Calculations on a neutral vacancy on the carbon sublattice (site 3 of 6) in GeSiC3 in Cm (30-atom cell) with DFT (r2SCAN) yield an electronic DOS in a window of about ±0.4 eV centered on the Fermi energy of 0.130 states/eV per atom.

With hybrid DFT (HSE06), we obtain for Zr2TiNbN4 in P-6m2 a calculated band gap Eg of 0.00 eV.

Calculations on MgSc3Ni2 in P4/mmm with DFT (LDA) (remark: doubtful: it includes the strain energy of another functional's geometry) yield a formation energy from the elements of -0.34 eV/atom.

Calculations on tungsten substituting for germanium in MnCoGe in P6_3/mmc (1 in 12) with hybrid DFT (HSE06) yield an electronic DOS in a window of about ±0.4 eV centered on the Fermi energy of 0.297 states/eV per atom, a spin polarization ratio near the Fermi energy of -20.20 %, a net spin magnetisation per cell of 51.53 μB and a largest local magnetic moment (spin contribution) of 3.775 μB.

With DFT (r2SCAN), we obtain for the BaZnO2(010) surface in Pna2_1 (11.0 Å film) a mean nearest-neighbor separation of 2.064 Å, a distance between the top and bottom atomic planes of the slab of 9.596 Å and a minimum interatomic distance of 1.877 Å.

With DFT (r2SCAN), we obtain for the HgSnSe(11-20) surface in P3m1 (8.3 Å film) an electron affinity (EA) of 3.68 eV.

With DFT (r2SCAN), we obtain for neutral boron at an interstitial site in Sc6ZnIn in P4/mmm (32-atom cell, from the pure elements) (remark: doubtful: the cell, or its vacuum, may be too small for this result) a ΔEf of -0.38 eV.

Calculations on iron substituting for silicon in chalcopyrite ZnSiP2 in I-42d (1 in 8) with hybrid DFT (HSE06) yield a calculated maximum bandgap in the neighbourhood of the Fermi energy of 1.400 eV and a calculated HOMO-LUMO gap of 1.400 eV. In the lab, undoped ZnSiP2 (I-42d) shows a band gap of 2.07 eV (experimental pseudodirect gap quoted from Landolt-Börnstein).

Calculations on neutral nitrogen at an interstitial site in HfWZn4 in F-43m (24-atom cell) with DFT (r2SCAN) yield a maximum atomic displacement in the host lattice of 0.328 Å.

With hybrid DFT (HSE06), we obtain for a (001)-oriented film of ScZr2Fe (about 8 Å thick (on the ordered crystal's own axes), with Co for the outermost Fe) a calculated band gap Eg of 0.00 eV.

Calculations on FeCo3Ni3 in P63/m with PBEsol+DMFT yield a largest persistent d-electron local moment in the paramagnet of 2.370 μB and a maximum equal-time d-shell moment of 2.665 μB.

With hybrid DFT (HSE06), we obtain for a neutral Al vacancy (site 3 of 3) in AgAl5 in P4/mmm (24-atom cell, Al-rich) (remark: doubtful: it includes the strain energy of another functional's geometry) a ΔEf of 0.59 eV.

With hybrid DFT (HSE06), we obtain for the Ti2NbRu3(110) surface in P4/mmm (8.7 Å film) (remark: doubtful: it includes the strain energy of another functional's geometry) a surface energy σ of 2.65 J m⁻².

With DFT (r2SCAN), we obtain for tellurium substituting for phosphorus in RuPSe in P2_1/c (8.33% Te) an a-axis lattice constant of 5.982 Å, a unit-cell parameter b of 5.974 Å, a length of lattice vector c of 6.052 Å, a mean dopant–neighbour distance over the 4 closest atoms of 2.540 Å and a ΔV_atom/V_atom of 2.274 %.

With DFT-PBEsol, we obtain for the InAl2P2Sb(11-20) surface in P3m1 (4.1 Å film) a surface energy σ of 0.47 J m⁻².

With DFT (LDA), we obtain for palladium substituting for calcium in cubic CaSiO3 perovskite in Pm-3m (25% Pd) (remark: doubtful: the cells may differ in a second way, such as a distortion that only some of them made, so their differences needn't come from the stated change) a calculated maximum bandgap in the neighbourhood of the Fermi energy of 2.458 eV and a calculated HOMO-LUMO gap of 0.567 eV.

Calculations on Pd substituting for Ag (site 2 of 2) in PtAgO2 in P2/m (1 in 6) with PET-OMat-S (machine-learned potential) yield an energy of substitution of 0.65 eV.

With PET-OMat-S+D3(BJ) (machine-learned potential), we obtain for Hf2Pt2S3Se5 in Cm a Hill shear modulus of 21.60 GPa, a Young's modulus E in the Hill approximation of 55.15 GPa and a ν (Hill average) of 0.276.

With HSEsol, we obtain for Ga substituting for In in Sr2Pt4Zn3In in P-4m2 (1 in 4) an electronic DOS in a window of about ±0.4 eV centered on the Fermi energy of 0.290 states/eV per atom.

Calculations on the La2Y2Ge2O(100) surface in I4/mmm (4.5 Å film) with HISS yield a calculated band gap Eg of 0.00 eV.

With PET-OMAD-S (machine-learned potential), we obtain for TiTaSn in I4/mmm an incompressibility of 120 GPa.

Calculations on B1 ZnO with MACE-MPA-0 (machine-learned potential) yield a cell volume per atom of 10.2 Å³/atom. Experimentally, ZnO (P63mc) has a volume of 11.90 Å³/atom (298 K, diffraction).

With DFT-PBEsol, we obtain for sulfur substituting for tellurium in Nb3Te in Pm-3n (1 in 16) an energy of substitution of 0.26 eV.

Calculations on the (100) surface of SrAu2Sn2 in P4/nmm (7.0 Å film) with DFT (r2SCAN) yield an E_vac − EF of 3.89 eV.

With DFT (r2SCAN), we obtain for Ti4AgAl5 in P4/mmm an a-axis lattice constant of 2.837 Å, a length of lattice vector c of 19.99 Å, a crystallographic density Dx of 4.481 g/cm³, a mean nearest-neighbor separation of 2.818 Å and a minimum interatomic distance of 2.793 Å.

Calculations on NbSiSb in P4/nmm with HISS yield a calculated band gap Eg of 0.00 eV.

Calculations on a neutral vacancy on the zinc sublattice (next to 3 Si) in Ca2Zn2SiGe in P-6m2 (24-atom cell, from the pure elements) with hybrid DFT (HSE06) (remark: doubtful: it includes the strain energy of another functional's geometry) yield a ΔEf of 1.80 eV.

With hybrid DFT (HSE06), we obtain for ruthenium substituting for platinum in PtTe2 in P-3m1 (1 in 9) (remark: doubtful: it includes the strain energy of another functional's geometry) an energy of substitution of 0.19 eV.

With DFT (r2SCAN), we obtain for a neutral vacancy on the magnesium sublattice in Mg3Zr in P6_3/mmc (24-atom cell) an electronic DOS in a window of about ±0.4 eV centered on the Fermi energy of 0.681 states/eV per atom.

With DFT (r2SCAN), we obtain for Ba2EuTaO6 in I4/m (remark: doubtful: the run may have ended in a false, metastable or unconverged electronic or spin state) an electronic DOS in a window of about ±0.4 eV centered on the Fermi energy of 0.283 states/eV per atom and a largest local magnetic moment (spin contribution) of 6.038 μB.

Calculations on the Pu2Ni2Sn(100) surface in P4/mbm (7.0 Å film) with hybrid DFT (HSE06) (remark: not the ground state) yield a net magnetization of 2.13 μ_B/atom.

With hybrid DFT (HSE06), we obtain for Hf3VN4 in Pm-3m (remark: not the ground state) a calculated band gap Eg of 0.00 eV.